We ran PW91 on Al₃NP₂ [I-4m2] and found that its transverse speed of sound in a polycrystal is 4.676 km/s and its elastic Debye temperature is 601.6 K.
We ran RPBE on cubic Cs₃AlF₆ [Fm-3m] and found that its volume is 22.2 Å³/atom. When it is measured, the volume is 20.26 Å³/atom (diffraction).
We ran rVV10 on ScPbAsBr2 [P-6m2] and found that its lowest optical phonon at the zone centre (negative if imaginary) is -77.50 cm⁻¹.
When MnFeCo₆ [P4/mmm] is calculated with DFT-PBE, the density of states within about 0.2 eV of the Fermi level is 1.459 states/eV per atom, the spin polarisation near the Fermi level is -13.69 % and the largest spin moment on one atom is 2.550 μB.
We ran mBJ on BaPbTiSnO₆ [F-43m] (ε_[001] = -2.4%, uniaxial) and found that its calculated band gap is 3.21 eV.
We ran DFT-HSE06 on Pb₂ZrTiO₆ [P4mm] and found that its calculated smallest direct gap is 3.374 eV.
We ran PBE+D3(BJ) on tetragonal BiOI [P4/nmm] and found that its hole mass (harmonic mean over directions) is 0.618 m_e.
When SnVSe₄ [Pc] is calculated with SCAN, the density of states within about 0.4 eV of the Fermi level is 0.388 states/eV per atom, the spin polarisation near the Fermi level is 42.19 % and the largest spin moment on one atom is 1.621 μB.